DFT results

We ran PBE+D3(BJ) on an ultrathin sheet of Ga2SeS in P3m1 (2 layers thick) and found that its CBM depth below vacuum is 3.82 eV.

We ran PBE+D4 on a sheet of In2TeSe in R3m (2 layers) (remark: doubtful) and found that its CBM depth below vacuum is 4.25 eV.

When the (110) surface of α-tin (d_slab = 4.7 Å, hydrogen termination) is calculated with LDA, the CBM depth below vacuum is 3.71 eV.

When the (001) surface of YNbO4 (yttrium niobate) in P2/c (d_slab = 13.1 Å) is calculated with HSE06, the CBM depth below vacuum is 3.34 eV.

We ran LDA on the (11-20) surface of wurtzite InSb in P63mc (4.6 Å film) and found that its CBM depth below vacuum is 3.85 eV. When InSb (F-43m) is measured, the electron affinity is 4.59 eV.

We ran PBE on the (100) surface of Mg2SnSiN4 in I-4 (4.7 Å film) and found that its CBM depth below vacuum is 3.68 eV.

We ran PBE on the (11-20) surface of Sn2Si3C4Ge in P3m1 (3.4 Å film) and found that its CBM depth below vacuum is 3.80 eV.

We ran PBE on the (111) surface of Si (silicon) (d_slab = 9.5 Å, hydrogen termination) and found that its CBM depth below vacuum is 3.69 eV.

We ran PBE on the (10-10) surface of Sn3SeTe2 in P-3m1 (d_slab = 11.3 Å) and found that its CBM depth below vacuum is 3.97 eV.

When the (100) surface of In2TeS in Pmn2_1 (d_slab = 4.3 Å) is calculated with HSEsol, the CBM depth below vacuum is 4.29 eV.

When the (110) surface of LiZnN (lithium zinc nitride) in F-43m (d_slab = 6.9 Å) is calculated with PBEsol, the CBM depth below vacuum is 2.37 eV.

We ran PBEsol on the (11-20) surface of BaAgAs in P63/mmc (4.6 Å film) and found that its CBM depth below vacuum is 2.63 eV.

We ran PBE on the (11-20) surface of Mg2AsI in R3m (8.9 Å film) and found that its CBM depth below vacuum is 3.75 eV.

We ran r²SCAN+D3(BJ) on an ultrathin sheet of Sn3Se2S4 in P-1 (1 ML) and found that its CBM depth below vacuum is 5.14 eV.

When the (110) surface of 3C-silicon carbide (d_slab = 9.2 Å, hydrogen termination) is calculated with HSE06@PBE, the CBM depth below vacuum is 2.69 eV.

We ran LDA on a sheet of Sb2SSeTe in R3m (2 layers) (remark: doubtful) and found that its CBM depth below vacuum is 4.88 eV.

We ran HSE06 on an ultrathin sheet of TlGa3Ge4Te4 in Cm (2 layers thick) (remark: doubtful: the step to a band edge, which was taken from another method's bands, may not hold here) and found that its CBM depth below vacuum is 4.17 eV.

We ran HSE06 on the (11-20) surface of GaAlAsSb in R3m (d_slab = 12.6 Å) and found that its CBM depth below vacuum is 3.90 eV.

We ran BLYP on the (110) surface of diamond-cubic Ge in Fd-3m (8.0 Å film, hydrogen-capped) and found that its CBM depth below vacuum is 3.36 eV.

When a sheet of Ga2TeSe in P-3m1 (2 layers) is calculated with PBE+D3(BJ), the CBM depth below vacuum is 4.32 eV.

When the (010) surface of SrSO3 in P21/m (15.7 Å film) is calculated with r2SCAN, the CBM depth below vacuum is 1.47 eV.

When an ultrathin sheet of Bi3SbSeTe5 in Cm (2 layers thick) is calculated with HSE06 (remark: doubtful), the CBM depth below vacuum is 4.28 eV.

We ran PBEsol on the (11-20) surface of Ga3Al2As5 in R3m (8.0 Å film) and found that its CBM depth below vacuum is 4.19 eV.

When the (010) surface of CuGaSeTe in Cc (d_slab = 8.3 Å) is calculated with RPBE, the CBM depth below vacuum is 3.58 eV.

We ran HSEsol on an ultrathin sheet of MgAl2H8 (magnesium alanate) in P-3m1 (3 layers thick) and found that its CBM depth below vacuum is 2.91 eV.

When the (010) surface of MgLa2TiO6 in P21/c (5.6 Å film) is calculated with PBEsol, the CBM depth below vacuum is 1.94 eV.

We ran HSE06@PBE on the (010) surface of GeSi2N4 in P2_1/m (d_slab = 4.5 Å) and found that its CBM depth below vacuum is 5.01 eV.

We ran HSE06@PBE on an ultrathin sheet of δ-gallium selenide (3 layers thick) and found that its CBM depth below vacuum is 3.70 eV. In experiments on GaSe (phase not stated), the electron affinity is 3.35 eV.

When the (10-10) surface of hexagonal cadmium telluride (d_slab = 11.9 Å) is calculated with PBE0@PBE, the CBM depth below vacuum is 3.52 eV. Experiment gives CdTe (cubic, F-43m) an electron affinity of 4.28 eV.

When the (0001) surface of α-gallium oxide (d_slab = 4.5 Å) is calculated with PBE, the CBM depth below vacuum is 3.92 eV. Measurements on Ga2O3 (β) find an electron affinity of 4 eV (bulk).

We ran vdW-DF-cx on the (010) surface of Cd5S3Se2 in Cm (d_slab = 8.5 Å) and found that its CBM depth below vacuum is 4.18 eV.

When a sheet of Nb2SeS3Br4 in Cm (2 layers) is calculated with r²SCAN+rVV10, the CBM depth below vacuum is 4.24 eV.